Calculated properties

Calculations on B11 CuTi (-3.6% biaxial strain in the (110) plane) with GGA-PBEsol yield a lattice constant a of 3.062 Å, a lattice constant c of 5.625 Å, a density of 7.030 g/cm³, a mean distance to the nearest neighbour of 2.475 Å, a shortest distance from Ti to its first shell of neighbours of 2.507 Å and a longest distance from Ti to its first shell of neighbours of 3.062 Å. Experiment gives unstrained CuTi (θ-CuTi, P4/nmm) a = 3.118, c = 5.921 Å. Experiment gives unstrained CuTi (amorphous) a density of 6.25 g/cm³.

Calculations on 4H-ZnS (P63mc) (started as P63mc) with DFT-LDA yield a volume of 18.6 Å³ per atom. Measurements on it find a volume of 19.81 Å³/atom (4-layer polytype, diffraction).

Calculations on tetragonal AuMg (P4/nmm) with r2SCAN meta-GGA yield a density of 9.995 g/cm³, a mean distance to the nearest neighbour of 2.742 Å, a lattice constant a of 3.589 Å, a lattice constant c of 5.709 Å and a mean distance from the Mg site to its 14 nearest neighbours of 3.109 Å.

With PET-OMAD-S (machine-learned potential), we obtain for rock salt rubidium chloride (Fm3̄m) a longitudinal speed of sound in a polycrystal of 3.099 km/s, a transverse speed of sound in a polycrystal of 1.713 km/s and an elastic Debye temperature of 173.7 K. Experiment gives it a longitudinal speed of sound of 3.07 km/s (rock salt, 300 K, Hill average of single-crystal elastic constants, ultrasonic pulse), a transverse speed of sound of 1.65 km/s (298 K) and a Debye temperature of 168.9 K (from elastic constants, ultrasonic elastic constants at low temperature).

With GGA-PBE, we obtain for Cu (Fm-3m) (at 4.5 GPa) a density of states within about 0.2 eV of the Fermi level of 0.301 states/eV per atom and a mean Fermi velocity of 10.94 10⁵ m/s.

Calculations on trigonal Cd₂CaAs₂ (P3̄m1) with DFT-LDA yield a calculated smallest direct gap of 0.254 eV.

Calculations on hexagonal rhenium diboride (+1% uniaxial strain along [0001], other dimensions held) with GGA-PBEsol yield a resistivity at 300 K of 6.1 μΩ cm.

With r2SCAN meta-GGA, we obtain for trigonal Ga₃Pt₂ (P3̄m1) (-0.75% biaxial strain in the (0001) plane) a calculated band gap of 0.00 eV.

With WC, we obtain for orthorhombic PdBa₂O₃ (Immm) a volume of 17.2 Å³ per atom. In experiments on PdBa2O3 (Immm), the volume is 17.39 Å³/atom (diffraction).

With PET-OMat-S (machine-learned potential), we obtain for AuAgIn (F-43m) a formation energy of -0.10 eV per atom.

Calculations on hR3-calcium disilicide with r2SCAN meta-GGA yield a volume of 22.4 Å³ per atom. When CaSi2 (P-3m1) is measured, the volume is 22.25 Å³/atom (diffraction).

Calculations on cubic potassium bromide (Fm3̄m) (on the lattice of RbBr) with GGA-PBEsol yield a mean electron effective mass of 0.40 electron masses. In experiments on unstrained KBr (Fm-3m), the electron mass is 0.7 m_e (polaron mass, cyclotron resonance).

With PET-MAD-S 1.6 (machine-learned potential), we obtain for cubic PdCa (Pm3̄m) (on the lattice of CaCd) a longitudinal speed of sound in a polycrystal of 2.707 km/s, a transverse speed of sound in a polycrystal of 1.635 km/s and an elastic Debye temperature of 177.9 K.

Calculations on trigonal AlRuNi (P3m1) (on the lattice of NiCuAl) with GGA-PBEsol yield a mean distance to the nearest neighbour of 2.460 Å and a mean distance from the Ru site to its 12 nearest neighbours of 2.597 Å.

Calculations on trigonal Al₂MoHf₃N₂ (P3m1) with MACE-MPA-0 (machine-learned potential) yield an elastic constant C44 of 89.53 GPa, a Poisson's ratio (Hill average) of 0.279, a longitudinal speed of sound in a polycrystal of 5.113 km/s, a transverse speed of sound in a polycrystal of 2.829 km/s and an elastic Debye temperature of 380.8 K.

Calculations on tetragonal ZnPb₂Se₂Te (I4/mmm) with PET-MAD-S 1.6 (machine-learned potential) yield a formation energy of -0.50 eV per atom.

Calculations on cubic NaK₇O₄ (P4̄3m) with GGA-PBE yield a hole mass (harmonic mean over directions) of 4.380 m_e and a highest zone-centre vibration of the computed cell of 303.1 cm⁻¹.

Calculations on tetragonal Co₂IrMo (P4/mmm) with GGA-PBEsol yield a longitudinal speed of sound in a polycrystal of 6.239 km/s, a transverse speed of sound in a polycrystal of 3.499 km/s and an elastic Debye temperature of 502.7 K.

Calculations on rhombohedral magnesium germanium nitride (R3̄m) with GW (G0W0@PBE) yield a calculated band gap of 3.65 eV. Experiment gives MgGeN2 (Pna21) a band gap of 4.28 eV (film, optical transmittance).

With DFT-LDA, we obtain for AlB2-type vanadium diboride (at 10 GPa) a resistivity times mean free path, ρλ (in the basal plane) of 7.327 10⁻¹⁶ Ω m² and a resistivity times mean free path, ρλ (along c) of 6.144 10⁻¹⁶ Ω m².

With r2SCAN meta-GGA, we obtain for fcc iridium (+1.2% uniaxial strain along [001]) a volume of 14.3 Å³ per atom. Experiment gives unstrained Ir (Fm-3m) a volume of 14.15 Å³/atom (diffraction).

With HSE06 hybrid DFT, we obtain for tetragonal Al₂PSb (P4̄m2) (+0.75% uniaxial strain along [001]) a calculated smallest direct gap of 1.227 eV.

Calculations on tetragonal Al₂InAs₂Sb (I4̄m2) with GGA-PBE yield a volume of 27.8 Å³ per atom.

With PBEsol+SOC, we obtain for tetragonal Al₂AsSb (P4̄m2) (+2% biaxial strain in the (001) plane) a volume of 26.5 Å³ per atom.

With GGA-PBEsol, we obtain for CaCN2 (R-3m) (on the lattice of CdCN2) a mean distance to the nearest neighbour of 1.512 Å and a mean distance from the Ca site to its 6 nearest neighbours of 2.365 Å.

With WC, we obtain for tetragonal NbTiC₂ (P4/nmm) (2 + 2 superlattice) a density of states within about 0.4 eV of the Fermi level of 0.298 states/eV per atom.

Calculations on Li2CN2 (I4/mmm) with GGA-PBE yield a mean electron effective mass of 0.92 electron masses.

With GGA-PBEsol, we obtain for trigonal GaSrSiH (P3m1) (+1.2% biaxial strain in the (0001) plane) (remark: doubtful) a mean distance to the nearest neighbour of 2.109 Å, a shortest distance from H to its first shell of neighbours of 1.753 Å and a longest distance from H to its first shell of neighbours of 1.753 Å.

With GGA-PBEsol, we obtain for trigonal Al₃PAs₂ (P3m1) (-1% biaxial strain in the (10-10) plane) a mean electron effective mass of 0.31 electron masses.

With PET-MAD-S 1.6 (machine-learned potential), we obtain for rhombohedral WVCP (R3m) a shear modulus (Hill average) of 105.2 GPa, a Young's modulus (Hill average) of 275.9 GPa, an elastic constant C11 of 368.9 GPa, an elastic constant C12 of 178.1 GPa, an elastic constant C13 of 177.2 GPa and an elastic constant C33 of 397.3 GPa.

With GGA-PBEsol, we obtain for Ti2CuGa (P4/mmm) a density of 6.591 g/cm³, a mean distance to the nearest neighbour of 2.681 Å, a lattice constant a of 2.796 Å, a lattice constant c of 7.380 Å and a mean distance from the Ga site to its 12 nearest neighbours of 2.766 Å.

Calculations on 2H-stannic sulfide (+0.5% biaxial strain in the (0001) plane) with DFT-LDA yield a lowest optical phonon at the zone centre (negative if imaginary) of 202.5 cm⁻¹.